Ge2SSe in P21/m, +2.4% biaxial strain in the (001) plane by HSE06@PBE -> calculated smallest direct gap 1.726 eV; vs experiment: unstrained Ge2SSe (alloy, Pnma): smallest direct gap 1.38 eV (polarised absorption and photoreflectance)